## In2AlBi3 in No. 119
r2SCAN+rVV10 results
remark: without scattering by electrons; metallic, and in good metals electrons carry most of the heat; the lattice part leaves out scattering by electrons, so may be too high
lattice thermal conductivity along a at 300 K by the Boltzmann equation in r2SCAN: 4.60 W/(m K)
lattice thermal conductivity along b at 300 K by the Boltzmann equation in r2SCAN: 4.60 W/(m K)
lattice thermal conductivity along c at 300 K by the Boltzmann equation in r2SCAN: 2.98 W/(m K)
mean lattice thermal conductivity with one isotope of each element at 300 K by the Boltzmann equation in r2SCAN: 4.06 W/(m K)
lattice thermal conductivity in its best direction at 300 K by the Boltzmann equation in r2SCAN: 4.60 W/(m K)

## Sc3CAs in Cmcm
r2SCAN+rVV10 results
formation energy: -1.04 eV per atom

## UNiAs2 in No. 129, (103)-oriented surface
r²SCAN results
work function: 4.03 eV

## Li2CaGeO4 in No. 121
Boltzmann equation in the hybrid HSE06 results
share of the lattice thermal conductivity that is tunnelling between modes at 300 K by the Boltzmann equation in HSE06: 6.14 %
ratio of the best direction's lattice thermal conductivity to the worst's at 300 K by the Boltzmann equation in HSE06: 1.53
lattice thermal conductivity in its worst direction at 300 K by the Boltzmann equation in HSE06: 4.70 W/(m K)
mean width of the phonons, as a share of their frequency, at 300 K by the Boltzmann equation in HSE06: 2.35 %
mean lattice thermal conductivity in HSE06 at 300 K: 6.36 W/(m K)

## CuHg2GaSe4 in No. 121, temperature: 300, mass of: Hg, mass: 65.4
Boltzmann equation in r2SCAN+rVV10, with Hg's mass set to 65.4 results
mean width of the phonons, as a share of their frequency, at 300 K by the Boltzmann equation in r2SCAN, with one element's mass changed: 6.40 %
share of the lattice thermal conductivity that is tunnelling between modes at 300 K by the Boltzmann equation in r2SCAN, with one element's mass changed: 13.00 %
share of the heat-carrying phonons' scattering that is by four-phonon collisions at 300 K by the Boltzmann equation in r2SCAN, with one element's mass changed: 32.0 %
free path beyond which half of the heat is carried at 300 K by the Boltzmann equation in r2SCAN, with one element's mass changed: 8.7 nm

## Hf4Os5Al in No. 123
r²SCAN results
root-mean-square Fermi velocity: 8.19 10⁵ m/s
plasma frequency along a: 4.75 eV
plasma frequency along b: 4.75 eV
plasma frequency along c: 3.19 eV

## CuAu-ordered InGaP2 in No. 115
the Bethe-Salpeter equation for an X-ray absorption spectrum (on r2SCAN's bands) results
cross-section at the first peak of the P K edge by the Bethe-Salpeter equation: 0.34 Mb

## quartz-type GaAsO4
r2SCANh results
volume: 13.7 Å³ per atom
measured: volume = 13.63 Å³/atom (293 K, diffraction)

## Mg2Si2SbP3 in No. 5
r²SCAN results
bulk modulus: 69 GPa

## Ga8BiAs7 in No. 216
r²SCAN results
electronic permittivity by r2SCAN: 14.00

## RbCuHfSe3 in Cmcm, temperature: 600, bands: hse06, carriers: electrons, doping: 19
derived from AMSET without the carriers' screening of phonons (r2SCAN's bands fitted to HSE06's, with spin-orbit coupling), and from the phonons' Boltzmann equation (r2SCAN) results
peak figure of merit with electrons at 600 K for the lattice scaled from 300 K: 0.439

## KInTe2 in No. 140
HSE06 results
remark: without LO-TO splitting
highest zone-center phonon: 189 cm⁻¹